DFT results

r2SCAN predicts that Fe3SnGe2 in P-6m2, #187 (spin-paired calculation) (remark: doubtful) has a density of states within about 0.4 eV of the Fermi level of 1.611 states/eV per atom.
PBE predicts that orthorhombic rubidium dihydrogen phosphate in Fdd2, #43 has a volume of 14.1 Å³/atom. As measured, RbH2PO4 (Fdd2) has a volume of 13.04 Å³/atom (diffraction).
PET-OMAD-S (machine-learned potential) gives NbGe2Sb in P3m1 (remark: doubtful: it includes the strain energy of another functional's geometry) a formation energy of 0.27 eV/atom.
rev-vdW-DF2 predicts that WMo3Se2Te6 in P3m1 has a volume of 24.1 Å³/atom.
PBE predicts that tetragonal spinel V2ZnO4 has a net magnetic moment of 0.00 μB/atom.
MACE-MPA-0+D3(BJ) (machine-learned potential) predicts that AlGaLu2O6 in P-6m2, #187 has a formation energy of -3.29 eV/atom.
MACE-MPA-0 (machine-learned potential) predicts that Ta2LiKO6 in R3, #146 (pressurized to 9 GPa) has a volume of 11.7 Å³/atom.
PET-MAD-S 1.6+D3(BJ) (machine-learned potential) predicts that cinnabar-type mercury telluride has a bulk modulus of 21 GPa. When HgTe (F-43m) is measured, the bulk modulus is 42.3 GPa.
PBEsol predicts that a 2D sheet of TaCrTe4 has a work function of 4.64 eV.
PBE predicts that Al2NP in P3m1, #156 (ε_biax = -1.5% in the (10-10) plane) has a lowest optical phonon at the zone centre (negative if imaginary) of 142.7 cm⁻¹.
LDA predicts that Al2CuInO4 in P-6m2, #187 has a volume of 10.5 Å³/atom.
optB88-vdW predicts that Hf3ZrO8 in Amm2 (+0.8% uniaxial strain along [100]) has a mean electron effective mass of 0.96 m_e.
PBE predicts that cubic lead titanate in Pm-3m, #221 (initial space group: Pm-3m) has a calculated smallest direct gap of 1.649 eV.
PBE predicts that lithium indium telluride (LiInTe2) in I4/mcm, #140 has a hole mass (harmonic mean over directions) of 0.448 m_e.
r2SCAN+D4 predicts that Ga4TeSe2S in R3m, #160 (remark: doubtful: it includes the strain energy of another functional's geometry) has a formation energy of -0.60 eV/atom.
GFN1-xTB (tight binding) predicts that SnSi6Ge7 in R3m, #160 (+2% [0001] uniaxial strain) has an energy relative to the unstrained cell of 3.278 meV/atom and a uniaxial stress, positive in tension of 2.183 GPa.
PET-OMat-S (machine-learned potential) predicts that CsCl-type AuMg (ε_biax = +1.5% in the (111) plane) has an energy relative to the unstrained cell of 3.948 meV/atom and a mean in-plane stress, positive in tension of 2.285 GPa.
r2SCAN predicts that AgNaAs in P63/mmc, #194 has a calculated band gap of 0.00 eV.
rev-vdW-DF2 gives SnCuO2 in P4mm, #99 (ε_biax = -2.4% in the (001) plane) a volume of 15.9 Å³/atom.
PBE predicts that cubic perovskite potassium tin iodide has a volume of 49.2 Å³/atom.
PBEsol gives villiaumite (sodium fluoride) a static dielectric constant of 5.1. Measurements on it find a static permittivity of 5.08 (298 K, at 5 kHz).
HSE06@PBE predicts that GaInP2 in P3m1, #156 has a calculated smallest direct gap of 1.295 eV. Experiment gives Ga0.5In0.5P (alloy, F-43m) a band gap of 1.98 eV.
PBEsol gives beta-silicon nitride in P63/m, #176 (ε_biax = -1.2% in the (0001) plane) a volume of 10.3 Å³/atom. Measurements on unstrained Si3N4 (P63/m) find a volume of 10.39 Å³/atom (200 K, diffraction).
r2SCAN gives SbBN2 in P-3m1, #164 a calculated band gap of 1.68 eV.